compound; space group; functional; result; experiment
RbGaH2AsO4F3; C2/c, No. 15; r²SCAN; "energy above hull 0.0 meV/atom; cohesive energy 4.08 eV/atom; density 3.66 g/cm³"; -
CrCuGa2; P4/mmm, No. 123; r²SCAN; "reflectance (450 nm) 58 %; reflectance (550 nm) 58 %; reflectance (633 nm) 54 %; reflectance (650 nm) 53 %"; -
UHICl; R3m, No. 160; r2SCAN+rVV10; "quadrupole coupling size (I) 155 MHz; highest NQR line (I) 46.5 MHz; field gradient Vzz (Cl) -0.30 ×10²¹ V/m²; field gradient's asymmetry (Cl) 0.06; quadrupole coupling size (Cl) 0.584 MHz; highest NQR line (Cl) 0.292 MHz"; -
K3CaHAs2O8; C2/m, No. 12; r²SCAN; formation energy -2.00 eV/atom; -
CaPd2Ge; Pnma, No. 62; r²SCAN; "wavelength (dip in reflectance) 650 nm; reflectance (dip in reflectance) 48 %"; -
InAl2CrS6; C2/c, No. 15; r²SCAN; net magnetic moment 0.30 μB/atom; -
Zr2AlSi2; C2/c, No. 15; r²SCAN; "mean Bader charge (Zr) 1.30 e; mean Bader charge (Al) 1.02 e; mean Bader charge (Si) -1.81 e"; -
Y2Zn3Si; Pmc21; r²SCAN; states at the Fermi level 0.27 per eV per atom; -
LaAu2Sn2; P21/m; r²SCAN; "absorption of a small sphere in water (400 to 700 nm) 15 μm²/μm³; absorption of a small sphere in water (700 to 1350 nm) 5.6 μm²/μm³"; -
Mg2Pd6B; P4/mmm; r²SCAN; "unscreened plasma energy of free electrons 4.32 eV; least unscreened plasma energy over polarisations 3.91 eV; plasmonic quality −ε1/ε2 at 633 nm 0.42; sunlight absorbed by an opaque piece 37 %; daylight through a 10 nm film 24 %; width of hyperbolic range 0.00 eV"; -
RbKPb2Sb2; P3m1, No. 156; r2SCAN+rVV10; "electrons per atom (filled shells, Pb 6p) 2.5; band centre from the valence band top (filled shells, Pb 6p) -2.37 eV; electrons per atom (filled shells, Sb 5s) 1.7; band centre from the valence band top (filled shells, Sb 5s) -8.84 eV; electrons per atom (filled shells, Sb 5p) 3.7; band centre from the valence band top (filled shells, Sb 5p) -2.02 eV"; -
chalcopyrite AgGaS2; I-42d; r²SCAN; "elastic constant (C11) 90.0 GPa; elastic constant (C12) 60.2 GPa; elastic constant (C13) 59.5 GPa; elastic constant (C33) 79.4 GPa; elastic constant (C44) 24.2 GPa; elastic constant (C66) 33.0 GPa"; C11 = 86.5 GPa (chalcopyrite), C12 = 58.4 GPa (chalcopyrite, Brillouin scattering), C13 = 59.2 GPa (chalcopyrite, Brillouin scattering), C33 = 75.8 GPa (chalcopyrite, Brillouin scattering), C44 = 24.1 GPa (chalcopyrite, Brillouin scattering), C66 = 31.4 GPa (average of published measurements)
NaTl4Cl5; C2/m, No. 12; r2SCAN+rVV10; theoretical least direct gap with spin-orbit coupling 2.73 eV; -
Pu2P3N7; P2_12_12, No. 18; r²SCAN; volume 12.0 Å³/atom; -
HfVB2; Amm2, No. 38; r²SCAN; "log moment slope with log volume 8.70; hydrostatic bulk modulus 218 GPa"; -
La16Mg3Ni4Al; R3m; r²SCAN; "plasma frequency 1.31 eV; rms Fermi velocity 1.37 ×10⁵ m/s; resistivity times mean free path 42.8 ×10⁻¹⁶ Ω m²; lowest plasma frequency 1.28 eV; highest plasma frequency 1.33 eV; resistivity times mean free path along best axis 41.6 ×10⁻¹⁶ Ω m²"; -